Simulation summary

| Compound | Space group | System | Theory | Result | measured |
|---|---|---|---|---|---|
| V2CaO4 | P2_1/m | - | r2SCAN meta-GGA | volume 11.7 Å³/atom | V2CaO4 (Pnma): volume 10.54 Å³/atom (diffraction) |
| InScS3 | Fddd | ISPIN = 1 | r2SCAN meta-GGA | density 3.83 g/cm³; cohesive energy 4.48 eV/atom | - |
| CrWSi | Cmcm | - | r2SCAN meta-GGA | density 11.40 g/cm³; energy above competing phases 5 meV/atom; cohesive energy 5.55 eV/atom; states at Fermi level 0.43 per eV per atom | - |
| B2 NiMn | - | - | r2SCAN meta-GGA | shear modulus 69.6 GPa; Young's modulus 181 GPa | - |
| Hf3Ta3NiGa2 | P-62m | - | r2SCAN meta-GGA | net moment 0.00 μB/atom | - |
| IrTaSi | Pnma | - | GGA-PBE | computed band gap 0.00 eV | - |
| VNbCrO6 | P4_2nm | double counting: following, kelvin: 600 | PBEsol+DMFT at 600 K, paramagnetic | gap of the paramagnet by DMFT 1.0 eV; paramagnet's largest lasting local moment along one axis by DMFT 2.9 μB; largest instantaneous local moment along one axis by DMFT 3.07 μB | - |
| BaCuScTe3 | Cmcm | - | HSEsol | computed least direct gap 1.17 eV; computed band gap with spin-orbit coupling 0.49 eV; density 6.13 g/cm³; energy above competing phases -29 meV/atom | - |
| brannerite-type Ti2UO6 | - | - | r²SCAN+U | volume 12.6 Å³/atom | volume 12.45 Å³/atom (diffraction) |
| GaBiCs2Br6 | Fm-3m | - | rev-vdW-DF2 | volume 38.1 Å³/atom | - |
| AgLi3I4 | Pmn2_1 | - | GGA-PBE | volume 34.1 Å³/atom | - |
| Cr2Al3Co3O12 | R3 | - | r2SCAN meta-GGA | volume 8.8 Å³/atom | - |
| OsPdKCl7 | P4_2/mmc | - | r2SCAN meta-GGA | density 3.86 g/cm³; cohesive energy 3.16 eV/atom | - |
| Sn2LuLaLi2 | P-3m1 | - | r2SCAN meta-GGA | energy of formation -0.74 eV/atom | - |
| Li5Cr3O8 | P1 | - | r²SCAN+U | density 3.94 g/cm³; energy above competing phases 26 meV/atom | - |
| Ti6O11 | C2/m | - | r2SCAN meta-GGA | volume 11.5 Å³/atom | volume 11.48 Å³/atom (diffraction) |
| Nb4MnN5 | R3m | - | r2SCAN meta-GGA | density 7.81 g/cm³; energy above competing phases 16 meV/atom; cohesive energy 6.47 eV/atom; states at Fermi level 0.17 per eV per atom | - |
| YNi2Si3 | I4/mmm | - | r2SCAN meta-GGA | energy of formation -0.71 eV/atom | - |
| CaPbF4 | P4/mmm | - | r2SCAN meta-GGA | energy of formation -3.38 eV/atom | - |
| LiZnN | F-43m | - | r2SCAN meta-GGA | computed least direct gap 1.02 eV | band gap 1.98 eV (photoacoustic spectroscopy) |
| MgRb2SiS4 | I-42d | - | r²SCAN+rVV10 | energy of formation -1.33 eV/atom | - |
| Ni2Ta2HfSi3 | Cmcm | - | GGA-PBE | energy above competing phases 7 meV/atom | - |
| MoWF6 | P31c | - | r2SCAN meta-GGA | largest atomic moment 1.30 μB; magnetisation 0.00 T; lead of parallel spins over the best other order -123 meV per magnetic atom | - |
| HfRb4SiS6 | Cm | ISPIN = 1 | r²SCAN+rVV10 | density 3.31 g/cm³; cohesive energy 4.25 eV/atom | - |
| PdFeRbF6 | P4_2/mmc | - | r²SCAN+U | energy of formation -2.33 eV/atom | - |
| C49 ZrSi2 | - | - | r2SCAN meta-GGA | bulk modulus 130 GPa | - |
| GdLiSi | P-62m | - | r2SCAN meta-GGA | shear modulus 47 GPa; Young's modulus 112 GPa | - |
| TaV2 | P63/mmc | - | r2SCAN meta-GGA | bulk modulus 211 GPa | TaV2 (Fd-3m): bulk modulus 194 GPa (resonant ultrasound spectroscopy) |
| RhPtGa | Pnma | - | r2SCAN meta-GGA | energy of formation -0.55 eV/atom | - |
| CrHfC | P4/nmm | - | r2SCAN meta-GGA | energy of formation -0.62 eV/atom | - |
| MgCu2O2 | P4_12_12 | - | r2SCAN meta-GGA | volume 12.1 Å³/atom | - |
| CrCs2Cl6 | Fm-3m | - | r²SCAN+U | volume 30.1 Å³/atom | - |